DFT results

Within PBE+U, Cr2 Cs2 O7 Sb2 (C2/m) is found to have a magnetic moment of 0.0 μB per atom. Ge1 Mn1 S3 (R3) was studied in DFT (PBE) (remark: not the ground state), where its magnetic moment equals 0.0 μB per atom. Within r2SCAN meta-GGA, Cr1 O6 Sr2 V1 (Fm3̄m) is found to have a magnetic moment of 0.0 μB per atom. Cs6 Mn1 Sb3 (P2₁/m) was studied in DFT (PBE), where its magnetic moment equals 0.4 μB per atom. When Fe0.5Ni0.5 (alloy, Fm-3m) is measured, the saturation moment per atom is 1.56 μB (single crystal, 300 K, disordered, volume magnetization). L10 FeNi was studied in r2SCAN meta-GGA, where its magnetic moment equals 1.8 μB per atom. Co6 Eu1 Si6 (Immm) was studied in PBE+U, where its magnetic moment equals 0.5 μB per atom. Tb3Al (Pm-3m) (-1% uniaxial strain along [111]) was studied in DFT (PBE), where its magnetic moment equals 4.5 μB per atom. B2 Cr1 Fe4 Si1 (I4/mcm) (at a pressure of 2.5 GPa) was studied in r2SCAN meta-GGA, where its magnetic moment equals 1.1 μB per atom. Within DFT (PBEsol), chromium disulfide (CrS₂) (Fd3̄m) is found to have a magnetic moment of 0.7 μB per atom. Within r2SCAN meta-GGA, Bi2 Ni1 O6 V1 (R3) is found to have a magnetic moment of 0.3 μB per atom. Mo9Os4Co2 (Cmm2) was studied in DFT (PBE), where its magnetic moment equals 0.0 μB per atom. In experiments on unstrained LaMnSi2 (Cmcm), the saturation moment per atom is 0.45 μB (powder, 4.2 K, magnetisation extrapolated to infinite field). Within DFT-LDA, LaMnSi2 (Cmcm) (-2% biaxial strain in the (100) plane) is found to have a magnetic moment of 0.4 μB per atom. Within r2SCAN+rVV10, Cu1 H4 Ni1 O4 (P1̄) is found to have a magnetic moment of 0.3 μB per atom. Within PBE+D3, Cu1 O6 Sn2 Zn1 (R3) (at a pressure of 8 GPa) is found to have a magnetic moment of 0.1 μB per atom. rhodochrosite (manganous carbonate) was studied in DFT (PBE) (remark: not the ground state), where its magnetic moment equals 1.0 μB per atom. manganous sulfide (MnS) (I4̄m2) ((001) in-plane biaxial strain of -2%) was studied in HSE06 hybrid DFT, where its magnetic moment equals 0.0 μB per atom.